DFT results

CuSn₂ZnO₄ (P4mm) by rVV10 → volume 15.4 Å³/atom
Ga3AlN4 (P-43m), +2% biaxial strain in the (001) plane by PBEsol → lowest optical phonon at the zone centre (negative if imaginary) 187.9 cm⁻¹, mean electronic relative permittivity 5.611, long-wavelength refractive index (mean over directions) 2.369, birefringence (extraordinary less ordinary index) -0.008
Mo₃ReS₅Se₃ (P3m1), +1.6% biaxial strain in (0001), no Poisson relaxation by LDA → net magnetic moment 0.00 μB/atom
Be₃CuO₄ (Amm2) by PBEsol (remark: doubtful: it includes the strain energy of another functional's geometry) → formation energy -2.10 eV/atom
ordered SnS₀.₅Se₀.₅ (Amm2), under biaxial strain of -2% in the (001) plane by rev-vdW-DF2 → volume 24.7 Å³/atom
BaPbZr₂O₆ (Cm), under biaxial strain of -1.5% in the (100) plane by PBEsol → lattice constant a 6.024 Å, lattice constant b 5.793 Å, lattice constant c 8.204 Å, density 7.226 g/cm³, mean distance to the nearest neighbour 2.148 Å, shortest distance from Zr to its first shell of neighbours 2.031 Å
Mn₂V₄O₁₃ (Fmmm) by PBE+U → largest spin moment on one atom 3.730 μB
WReO₆ (P4/mmm), at p = 10 GPa by PBE → change in volume -3.807 %
B₂NP (P6̄m2) by LDA → elastic constant C33 34.35 GPa, elastic constant C44 12.09 GPa
θ-tantalum nitride by rSCAN → density of states within about 0.2 eV of the Fermi level 0.027 states/eV per atom
ordered Ge₀.₁₂₅Si₀.₈₇₅ (P4̄m2) by SCAN → theoretical band gap 0.76 eV
sinoite (disilicon dinitride oxide), under biaxial strain of +2% in the (100) plane by LDA → mean electronic relative permittivity 3.386, long-wavelength refractive index (mean over directions) 1.840; vs experiment: unstrained Si2N2O (Cmc21): refractive index 1.855 (at 589 nm, middle principal value)
W₄Cr (R3̄m), under biaxial strain of -2% in the (112̄0) plane by PBEsol → density of states within about 0.2 eV of the Fermi level 0.545 states/eV per atom, energy relative to the unstrained cell 21.10 meV/atom, mean in-plane stress, positive in tension -11.70 GPa
ordered Sn₀.₂₅Si₀.₂₅Ge₀.₅ (Pm) by PET-MAD-S 1.6 (machine-learned potential) → volume 24.9 Å³/atom
SiGeP₂O (P2₁), under biaxial strain of +0.5% in the (010) plane by PBEsol → hole mass (harmonic mean over directions) 0.679 m_e, energy relative to the unstrained cell 0.243 meV/atom, mean in-plane stress, positive in tension 0.552 GPa
3R-molybdenum disulfide (R3m), at p = 0.5 GPa by GFN1-xTB (tight binding) (remark: doubtful: it relaxed to a cell whose proportions differ from the given one's by over 8%) → lowest optical phonon at the zone centre (negative if imaginary) 240.9 cm⁻¹
TiMoC₂ (P4/mmm), lattice fixed to that of TiZrC₂ by PBEsol → elastic constant C13 72.36 GPa, elastic constant C33 369.1 GPa, elastic constant C44 153.3 GPa, Poisson's ratio (Hill average) 0.167, longitudinal speed of sound in a polycrystal 7.697 km/s, transverse speed of sound in a polycrystal 4.867 km/s
MgSnTe2 (P4/mmm) by r2SCAN+rVV10 → formation energy -0.60 eV/atom
In₂Ga₄PAs₅ (Pm) by PET-MAD-S 1.6 (machine-learned potential) (remark: without LO-TO splitting) → highest zone-center phonon frequency 342 cm-1
BiSbS₃ (R3m) by r2SCAN → density 5.790 g/cm³, mean distance to the nearest neighbour 2.658 Å, lattice constant a 3.890 Å, lattice constant c 28.03 Å, mean distance from the S site to its 6 nearest neighbours 2.886 Å
β-cobalt aluminide by PET-OMat-S (machine-learned potential) → energy relative to the P2/m structure -177.9 meV/atom
Bi2ScAlO6 (P4/mmm) by PBEsol (remark: doubtful) → hole mass (harmonic mean over directions) 1.498 m_e
ErRh3C (Pm-3m) by revPBE+U → net magnetic moment 0.60 μB/atom
KAgBr2 (P-3m1), +1.5% biaxial strain in the (0001) plane, other dimensions held by PBEsol → mean distance to the nearest neighbour 2.989 Å, shortest distance from K to its first shell of neighbours 3.267 Å, longest distance from K to its first shell of neighbours 3.617 Å